First-principles data

[PBEsol] tantalum titanium nitride (TaTiN2) (No. 150) (remark: without LO-TO splitting): top optical phonon = 738 cm-1
[PET-OMAD-S (machine-learned potential)] AgAl7 (P4/mmm) (remark: without LO-TO splitting): top optical phonon = 294 cm-1
[PBEsol] strontium rhodium fluoride (SrRhF6) (No. 148) (remark: without LO-TO splitting): top optical phonon = 600 cm-1
[vdW-DF-cx] Y-Zn-In compound Y2ZnIn (No. 123) (remark: without LO-TO splitting): top optical phonon = 158 cm-1
[PBEsol] Nb-Pt compound NbPt4 (No. 87) (remark: without LO-TO splitting): top optical phonon = 180 cm-1
[HSE06] Sr-Ca-Pt-Ga compound SrCaPt2Ga2 (No. 164) (remark: without LO-TO splitting): top optical phonon = 211 cm-1
[PBEsol] Ga3Al2P3Sb2 (No. 44), (001)-plane biaxial strain: -3% (remark: without LO-TO splitting): top optical phonon = 425 cm-1
[r2SCAN] Ta-Pt compound TaPt (No. 63), +3% (010) biaxial strain, out-of-plane dimension fixed (remark: without LO-TO splitting): top optical phonon = 157 cm-1
[MACE-MPA-0 (machine-learned potential)] gold nickel oxide (AuNiO2) (No. 194), keeping the AuRhO2 lattice (remark: without LO-TO splitting): top optical phonon = 473 cm-1
[PBEsol] Hf3Bi (Pm-3n) (remark: without LO-TO splitting): top optical phonon = 194 cm-1
[PET-OMat-S (machine-learned potential)] Au-Ag-Zn compound Au3AgZn4 (No. 166), +2.25% shear, axes [0001] and [11-20] (remark: without LO-TO splitting): top optical phonon = 151 cm-1
[PBEsol] zinc telluride (ZnTe), +1.5% shear, axes [110] and [001] (remark: without LO-TO splitting): top optical phonon = 184 cm-1; vs measured: unstrained ZnTe (zinc blende, F-43m): highest zone-centre phonon 177 cm⁻¹ (single crystal, 300 K, off-resonance Raman)
[SevenNet-0 (machine-learned potential)] AuIn3Sb2Te2 (No. 115) (remark: without LO-TO splitting): top optical phonon = 156 cm-1
[PBEsol] Nb-Rh-Zn compound NbRh2Zn (No. 139) (remark: without LO-TO splitting): top optical phonon = 218 cm-1
[PET-OMAD-S (machine-learned potential)] ordered HgS0.5Se0.5 (No. 186) (remark: without LO-TO splitting): top optical phonon = 255 cm-1
[vdW-DF2] GaAl2NP2 (No. 44) (remark: without LO-TO splitting): top optical phonon = 663 cm-1
[SevenNet-l3i5 (machine-learned potential)] Ir-Ru compound IrRu3 (No. 194) (remark: without LO-TO splitting): top optical phonon = 219 cm-1
[PBEsol] CsMgInBr2Cl4 (No. 5) (remark: without LO-TO splitting): top optical phonon = 299 cm-1
[HSE06] Sc-Hf-Ir compound ScHf2Ir3 (No. 123) (remark: without LO-TO splitting): top optical phonon = 278 cm-1
[PET-MAD-S 1.6 (machine-learned potential)] BaMgCu2Al2 (P-3m1) (remark: without LO-TO splitting): top optical phonon = 312 cm-1
[PBEsol] Cs2ZnF5 (P4/mmm), +1% biaxial strain in the (001) plane (remark: without LO-TO splitting): top optical phonon = 449 cm-1
[PBEsol] strontium thorium copper sulfide (Sr2ThCu2S5) (No. 12) (remark: without LO-TO splitting): top optical phonon = 349 cm-1
[MACE-MPA-0 (machine-learned potential)] zirconium titanium niobium nitride (ZrTiNb2N4) (No. 25) (remark: without LO-TO splitting): top optical phonon = 646 cm-1
[MACE-MPA-0 (machine-learned potential)] Ga4N2PAs (No. 160), keeping the Al4N2PAs lattice (remark: without LO-TO splitting): top optical phonon = 466 cm-1